First-principles data

Calculations on a (11-20)-oriented surface of ordered LaP0.5As0.5 in R-3m, rhombohedral (4.3 Å film) with DFT-r2SCAN yield an average distance from each atom to its closest neighbor of 2.794 Å, a slab thickness between the outermost nuclei of 2.022 Å and a minimum nearest-neighbour distance of 2.767 Å.
With r²SCAN+SOC, we obtain for the (10-10) surface of Ca6AuSb2 in P-62m (7.1 Å film) a DOS near EF (about ±0.2 eV) of 0.584 states/eV per atom.
With vdW-DF-cx, we obtain for Cs2Cd2AsBi in P4mm a DOS near EF (about ±0.4 eV) of 0.115 states/eV per atom.
Calculations on Cu9LiNi2 in P-3m1, trigonal with r²SCAN+rVV10 yield a cell volume per atom of 11.1 A^3/atom.
With r²SCAN+D3(BJ), we obtain for a neutral sulfur vacancy (site 2 of 3) in Mo3S3Se2Te in P1, triclinic (36-atom cell) an avg. 1NN radial relaxation around the defect (+ outward, − inward) of -0.011 Å and a maximum displacement of a host atom from its unrelaxed position of 0.088 Å.
With DFT-PBEsol, we obtain for BiMg15Te16 in I-43m, cubic (remark: doubtful) a largest local magnetic moment (spin contribution) of 0.079 μ_B.
With HSE06+D3(BJ), we obtain for a 2D sheet of Se4SnZr in Pmn21, orthorhombic (1 layer) an ionization potential of 6.38 eV.
Calculations on copper-site cobalt (6-fold site) in CaCu4P2 in R-3m, rhombohedral (1 in 16) with DFT (LDA) (remark: doubtful: it includes the strain energy of another functional's geometry) yield an energy of substitution of 0.16 eV.
With DFT-r2SCAN, we obtain for AsSc2 in P4/nmm, tetragonal an E_f of -1.13 eV/atom.
Calculations on Y2ZnO4 in C2/m with DFT-HSE06 yield a lattice constant a of 13.36 Å, a b of 3.533 Å and a lattice parameter c of 9.723 Å.
Calculations on a neutral indium vacancy (site 1 of 4) in AlAsIn2Sb2 in Pm, monoclinic (24-atom cell, from the pure elements) with DFT-HSE06 (remark: doubtful: it includes the strain energy of another functional's geometry) yield a formation energy E_f of 2.90 eV.
With DFT-r2SCAN, we obtain for a (0001) slab of Bi3Mn2 (about 9 Å thick, with Ti for the outermost Mn) (remark: doubtful) a DOS near EF (about ±0.2 eV) of 0.544 states/eV per atom, a spin polarization P close to the Fermi level of -28.71 % and a largest local magnetic moment (spin contribution) of 3.523 μ_B.
With DFT-r2SCAN, we obtain for a neutral titanium vacancy in ordered Hf0.5Ti0.5As0.5P0.5 in P63mc, hexagonal (32-atom cell) an avg. 1NN radial relaxation around the defect (+ outward, − inward) of -0.035 Å and a maximum displacement of a host atom from its unrelaxed position of 0.068 Å.
Calculations on carbon-site fluorine in nickel carbide in R-3c, rhombohedral (1 in 8) with DFT-HSE06 (remark: doubtful: it includes the strain energy of another functional's geometry) yield an energy of substitution of 0.73 eV.
With mBEEF, we obtain for Cl6InMgV in P312, trigonal a DOS near EF (about ±0.2 eV) of 0.470 states/eV per atom, a spin polarization P close to the Fermi level of 98.77 % and a largest local magnetic moment (spin contribution) of 2.178 μ_B.
With DFT-PBEsol, we obtain for IrLi2Si3 in P63/mmc, hexagonal an elastic stiffness coefficient c33 of 306.1 GPa, an elastic stiffness coefficient c44 of 67.91 GPa, a Poisson's ratio νH in the Hill approximation of 0.251, a speed of sound (longitudinal, polycrystalline) of 6.164 km/s, a polycrystalline transverse sound velocity of 3.554 km/s and a Debye characteristic temperature from elastic data of 487.0 K. Experiment gives it a Debye temperature of 486 K (polycrystal, calorimetric, T^3 term of normal-state heat capacity below 7 K).